Simulation summary

Task: estimate the revPBE result for hexagonal yttrium indium oxide (space group P6_3cm, No. 185).
Answer: heat of formation -2.41 eV atom⁻¹

Q: What does vdW-DF-cx give for orthorhombic Sr4V2O21Se6 (space group Fdd2, No. 43)?
A: The heat of formation is -1.86 eV atom⁻¹.

Task: estimate the rVV10 result for SrB6 (space group Pm-3m).
Answer: heat of formation -0.48 eV atom⁻¹
As measured, it has a formation enthalpy of -50.4 kcal/mol (298 K).

Q: What does DFT-PBEsol give for orthorhombic perovskite terbium orthoferrite?
A: The heat of formation is -2.49 eV atom⁻¹.
Experiment gives it a formation enthalpy of -1384 kJ/mol, or -2.869 eV/atom (compiled experimental thermochemistry).

Q: What does vdW-DF2 give for orthorhombic chromium arsenide (CrAs) (space group Pnma, No. 62)?
A: The heat of formation is -0.10 eV atom⁻¹.

Q: What does PBE+D3 give for 2H-molybdenum diselenide?
A: The heat of formation is -0.68 eV atom⁻¹.
As measured, it has a formation enthalpy of -234.4 kJ/mol (298 K, fluorine combustion calorimetry).

Task: estimate the BLYP result for cubic ytterbium dialuminide (YbAl2) (space group Fd-3m, No. 227).
Answer: heat of formation -0.42 eV atom⁻¹

Q: What does rVV10 give for tetragonal Sn3NaK3Se8 (space group P4/nbm, No. 125)?
A: The heat of formation is -0.77 eV atom⁻¹.

Task: estimate the RPBE result for Cu3Au-type Cu3Pd.
Answer: heat of formation -0.10 eV atom⁻¹

Q: What does PBE+D3 give for alpha-bismuth oxide?
A: The heat of formation is -1.27 eV atom⁻¹.
As measured, it has a formation enthalpy of -573.9 kJ/mol.

Q: What does hybrid DFT (HSE06) give for cubic terbium iron garnet (Tb3Fe5O12) (space group Ia-3d, No. 230)?
A: The heat of formation is -2.53 eV atom⁻¹.

Task: estimate the r2SCAN+rVV10 result for YPtSb (space group F-43m).
Answer: heat of formation -1.34 eV atom⁻¹

Task: estimate the rev-vdW-DF2 result for monoclinic CASN (CaAlSiN3) (space group Cc, No. 9).
Answer: heat of formation -1.47 eV atom⁻¹

Task: estimate the rev-vdW-DF2 result for tetragonal dinickel boride (Ni2B) (space group I4/mcm, No. 140).
Answer: heat of formation -0.28 eV atom⁻¹
When it is measured, the formation enthalpy is -63.8 kJ/mol (tetragonal, 298 K).

Task: estimate the r2SCAN, corrected for spin-orbit coupling result for beta-UO3 (space group P21).
Answer: heat of formation -3.20 eV atom⁻¹
Measurements on it find a formation enthalpy of -1220.3 kJ/mol (β, 298.15 K, solution calorimetry).

Task: estimate the MS2 result for CuAu-I-type platinum manganese.
Answer: heat of formation -0.64 eV atom⁻¹

Q: What does optB86b-vdW give for hexagonal copper(II) sulfide?
A: The heat of formation is -0.23 eV atom⁻¹.
Experimentally, it has a formation enthalpy of -54 kJ/mol (298 K, thermochemical tables).

Q: What does r2SCAN0 give for orthorhombic molybdenum diiodide (MoI2) (space group Cmce, No. 64)?
A: The heat of formation is -0.55 eV atom⁻¹.
Measurements on it find a formation enthalpy of -0.363 eV/atom.

Task: estimate the vdW-DF3-opt2 result for cubic CsPbCl3 (space group Pm-3m).
Answer: heat of formation -1.68 eV atom⁻¹

Task: estimate the SCAN result for Ag2Nb(S2)(P2S6) (space group Pnma).
Answer: heat of formation -0.48 eV atom⁻¹

Q: What does DFT (r2SCAN) give for BaHgSe2 (space group Pmc21)?
A: The heat of formation is -1.36 eV atom⁻¹.

Q: What does revTPSS give for dolerophanite (copper oxysulfate)?
A: The heat of formation is -0.84 eV atom⁻¹.
As measured, it has a formation enthalpy of -223.8 kcal/mol (single crystal, 298 K).

Task: estimate the vdW-DF-cx result for epsilon-iron monosilicide.
Answer: heat of formation -0.57 eV atom⁻¹
Experimentally, it has a formation enthalpy of -80.3 kJ/mol (298 K).

Task: estimate the revPBE+D3 result for LiCa3OsO6 (space group R-3c).
Answer: heat of formation -2.31 eV atom⁻¹